Simulation summary

| compound | symmetry | system | functional | remark | result | experiment |
|---|---|---|---|---|---|---|
| TlSe-type In0.5Ga0.5Te | I4/mcm, tetragonal | Re substituting for Ga, 1 out of 8 | r2SCAN | - | calculated largest energy gap near the Fermi level 0.206 eV; calculated E_gap (HOMO-LUMO) 0.000 eV | - |
| rhombohedral RuBa3NaO6 | R-3c, rhombohedral | K substituting for Ba, 1 out of 12 | DD-RSH-CAM | not the ground state | calculated largest energy gap near the Fermi level 2.601 eV; calculated E_gap (HOMO-LUMO) 0.378 eV; net magnetic moment of the simulation cell (spin only) 11 Bohr magnetons; maximum site-projected spin moment 1.996 Bohr magnetons | - |
| orthorhombic Cd4SSe2Te | Amm2, orthorhombic | - | DD-r2SCANH | - | calculated largest energy gap near the Fermi level 1.363 eV; calculated E_gap (HOMO-LUMO) 1.363 eV | - |
| trigonal Ga2In4Te3Se3 | P3m1, trigonal | P substituting for Te (site 3 of 3), 1 out of 9 | r2SCAN+D3(BJ) | - | calculated largest energy gap near the Fermi level 0.454 eV; calculated E_gap (HOMO-LUMO) 0.000 eV | - |
| tetragonal Zr3GeO8 | I-42m, tetragonal | Pt substituting for Zr (4-fold site), 1 out of 12 | HSE06 | - | calculated largest energy gap near the Fermi level 3.832 eV; calculated E_gap (HOMO-LUMO) 3.832 eV | - |
| orthorhombic VNbTa2O10 | Amm2, orthorhombic | neutral antisite Nb on the Ta sublattice (site 1 of 2), 28-site supercell | HSE06 | - | calculated largest energy gap near the Fermi level 3.441 eV; calculated E_gap (HOMO-LUMO) 3.441 eV | - |
| monoclinic Al3Ga4ScN8 | Cm, monoclinic | neutral antisite Ga on the Al sublattice (site 2 of 3), 32-site supercell | HSE06 | - | calculated largest energy gap near the Fermi level 3.920 eV; calculated E_gap (HOMO-LUMO) 3.920 eV | - |
| monoclinic Al3GaIn4Sb8 | Cm, monoclinic | - | PBEsol | - | calculated largest energy gap near the Fermi level 0.248 eV; calculated E_gap (HOMO-LUMO) 0.248 eV | - |
| tetragonal ordered AlP0.75As0.25 | I-42m, tetragonal | - | PBEsol | - | calculated largest energy gap near the Fermi level 1.281 eV; calculated E_gap (HOMO-LUMO) 1.281 eV | - |
| tetragonal Ga2Se2Te | I41md, tetragonal | - | HISS | - | calculated largest energy gap near the Fermi level 2.936 eV; calculated E_gap (HOMO-LUMO) 2.936 eV | - |
| InGa4NAs4 | Cm | neutral Ga-on-As antisite (site 2 of 4), 30-atom cell | HISS | - | calculated largest energy gap near the Fermi level 0.585 eV; calculated E_gap (HOMO-LUMO) 0.585 eV | - |
| perovskite YGaO3 | Pnma | - | HSE06 | - | calculated largest energy gap near the Fermi level 5.833 eV; calculated E_gap (HOMO-LUMO) 5.833 eV | - |
| Ge3Si2 | C2/c | - | HSE06 | - | calculated largest energy gap near the Fermi level 0.987 eV; calculated E_gap (HOMO-LUMO) 0.987 eV | Si0.4Ge0.6 (alloy, amorphous): optical gap 1.41 eV (film, hydrogenated alloy) |
| tetragonal Na2RbCsS2 | P4mm, tetragonal | Pb substituting for Na, 1 out of 8 | HSE12 | - | calculated largest energy gap near the Fermi level 1.478 eV; calculated E_gap (HOMO-LUMO) 0.907 eV; net magnetic moment of the simulation cell (spin only) 1 Bohr magnetons; maximum site-projected spin moment 0.259 Bohr magnetons | - |
| trigonal OsSr2O6 | P-3, trigonal | neutral Sr vacancy, 27-site supercell | HSE06 | - | calculated largest energy gap near the Fermi level 1.998 eV; calculated E_gap (HOMO-LUMO) 1.998 eV | - |
| monoclinic Al4In4P3As5 | Cm, monoclinic | neutral In vacancy (site 4 of 4), 32-site supercell | RS-DDH | doubtful: the moment doesn't fit the electron count, so bands are partly filled on this k-mesh | calculated largest energy gap near the Fermi level 0.827 eV; calculated E_gap (HOMO-LUMO) 0.000 eV; net magnetic moment of the simulation cell (spin only) 1.5 Bohr magnetons; maximum site-projected spin moment 0.390 Bohr magnetons | - |
| triclinic Al2Fe3Si3 | P-1, triclinic | Ta substituting for Fe (12-fold site), 1 out of 12 | r2SCAN | doubtful | calculated largest energy gap near the Fermi level 0.262 eV; calculated E_gap (HOMO-LUMO) 0.262 eV | undoped Al2Fe3Si3 (P-1): band gap 0.18 eV (polycrystal, Arrhenius plot of resistivity) |
| orthorhombic Li2CsSb | Pmmn, orthorhombic | Sn substituting for Sb, 1 out of 8 | MGGAC | - | calculated largest energy gap near the Fermi level 1.028 eV; calculated E_gap (HOMO-LUMO) 0.451 eV | - |
| Ga7AlAs8 | Fmm2 | - | r2SCAN | - | calculated largest energy gap near the Fermi level 1.158 eV; calculated E_gap (HOMO-LUMO) 1.158 eV | - |
| m-lanthanum niobate | - | Re substituting for Nb, 1 out of 4 | PBEsol | doubtful | calculated largest energy gap near the Fermi level 2.198 eV | undoped LaNbO4 (monoclinic fergusonite, C2/c): band gap 4.35 eV (powder, UV-vis diffuse reflectance) |
| ZnAl2Se4 | P-42m | Cu substituting for Zn, 1 in 8 | PBEsol | - | calculated largest energy gap near the Fermi level 1.749 eV; calculated E_gap (HOMO-LUMO) 0.000 eV | undoped ZnAl2Se4 (I-4): band gap 3.5 eV (single crystal, 298 K) |
| monoclinic HgAg2SiSe2Te2 | C2, monoclinic | Cu substituting for Hg, 1 out of 4 | r2SCAN+D3(BJ)-ATM | - | calculated largest energy gap near the Fermi level 0.492 eV; calculated E_gap (HOMO-LUMO) 0.000 eV | - |
| orthorhombic ordered Mg0.75Zn0.25O | Imm2, orthorhombic | Ga substituting for Zn, 1 out of 4 | HSE06 | - | calculated largest energy gap near the Fermi level 3.525 eV; calculated E_gap (HOMO-LUMO) 0.000 eV | - |
| tetragonal sodium alanate (NaAlH4) | I41/a, tetragonal | neutral antisite Al on the Na sublattice, 60-site supercell | HSE06 | - | calculated largest energy gap near the Fermi level 3.208 eV; calculated E_gap (HOMO-LUMO) 3.208 eV | - |
| monoclinic Be2MgS3 | Cc, monoclinic | Te substituting for S (next to 2 Be), 1 out of 18 | r2SCAN | - | calculated largest energy gap near the Fermi level 3.167 eV; calculated E_gap (HOMO-LUMO) 3.167 eV | - |
| PtSSe | - | Te substituting for Se (site 2 of 3) in a sheet, 1 in 9 | HSE12s+SOC | - | calculated largest energy gap near the Fermi level 1.787 eV; calculated E_gap (HOMO-LUMO) 1.787 eV | - |
| β-bismuth tantalate | - | Se substituting for O (site 3 of 8), 1 out of 16 | N12-SX | - | calculated largest energy gap near the Fermi level 3.307 eV; calculated E_gap (HOMO-LUMO) 3.307 eV | undoped BiTaO4 (P-1): band gap 2.77 eV (powder, UV-visible diffuse reflectance) |
| monoclinic Ag2Rb2GeS4 | C2/c, monoclinic | Se substituting for S (site 2 of 2), 1 out of 16 | LDA | - | calculated largest energy gap near the Fermi level 1.756 eV; calculated E_gap (HOMO-LUMO) 1.756 eV | - |
| monoclinic ZnCdMg2O4 | Pm, monoclinic | neutral O vacancy (site 1 of 8), 64-site supercell | r2SCAN+rVV10 | - | calculated largest energy gap near the Fermi level 1.744 eV; calculated E_gap (HOMO-LUMO) 1.744 eV | - |
| huntite-type Al3NdB4O12 | - | neutral B vacancy (site 1 of 2), 40-site supercell | HSE06 | doubtful | calculated largest energy gap near the Fermi level 3.355 eV; calculated E_gap (HOMO-LUMO) 0.689 eV; net magnetic moment of the simulation cell (spin only) 7 Bohr magnetons | - |
| monoclinic SnPb2MgTe4 | P2/m, monoclinic | neutral Mg vacancy, 32-site supercell | r2SCAN | - | calculated largest energy gap near the Fermi level 0.507 eV; calculated E_gap (HOMO-LUMO) 0.000 eV | - |
| CdHg2S2Se | C2 | neutral Cd interstitial, 24-atom cell | HSE06+D3(BJ) | - | calculated largest energy gap near the Fermi level 0.450 eV; calculated E_gap (HOMO-LUMO) 0.450 eV | - |